{"compound": "PtSeTe", "system": "atomically thin sheet", "method": "rev-vdW-DF2", "remark": "doubtful: two programs disagree under rev-vdW-DF2", "density of states within about 0.2 eV of the Fermi energy [states/eV per atom]": 0.390}
{"compound": "AlGaCu2O4", "space_group": "P-3m1, trigonal", "system": "+1.6% biaxial strain parallel to (0001)", "method": "optB88-vdW", "elastic strain energy [meV/atom]": 4.680, "mean in-plane stress σ∥ (positive = tensile) [GPa]": 4.614}
{"compound": "ZnRb2S2", "space_group": "Ibam, orthorhombic", "method": "PBEsol", "E_form [eV/atom]": -1.08}
{"compound": "InMnHf2", "space_group": "P4/mmm, tetragonal", "method": "RPA@PBEsol", "remark": "doubtful: it includes the strain energy of another functional's geometry", "E_form [eV/atom]": -0.20}
{"compound": "TaHf2TiSi4", "space_group": "Pmmm, orthorhombic", "method": "r²SCAN+rVV10", "remark": "doubtful: it includes the strain energy of another functional's geometry", "E_form [eV/atom]": -0.41}
{"compound": "MnGeO2", "space_group": "Cmc21", "system": "-1% biaxial strain in the (010) plane", "method": "r²SCAN+rVV10", "maximum first-shell bond length around germanium [Å]": 1.901, "relative change in the (010) interplanar spacing [%]": 0.803}
{"compound": "PbAg2BeS4", "space_group": "I-42m, tetragonal", "method": "vdW-DF3-opt2", "E_form [eV/atom]": -0.40}
{"compound": "Ti4RuFe3", "space_group": "I4/mmm", "system": "I4/mmm order with 50% unlike pairs", "method": "PET-OMat-S (machine-learned potential)", "polycrystalline transverse sound velocity [km/s]": 3.599, "Debye temperature from elastic wave velocities [K]": 503.0}
{"compound": "Li2ZnBr2I2", "space_group": "P1", "system": "+2% uniaxial strain along [010], other dimensions held", "method": "SG4", "calculated lowest direct band-gap energy E_dir [eV]": 3.472}
{"compound": "MgIrSn2", "space_group": "Cmcm", "method": "MS-PBEl", "density of states within about 0.2 eV of the Fermi energy [states/eV per atom]": 0.279}
{"compound": "1T-TaS2", "space_group": "P-3m1, trigonal", "method": "LDA+SOC", "volume [A^3/atom]": 17.9, "measured": "TaS2 (Fmm2): volume = 35.06 Å³/atom (diffraction)"}
{"compound": "GaSn4S8", "space_group": "F-43m, cubic", "method": "MS0", "volume [A^3/atom]": 23.8}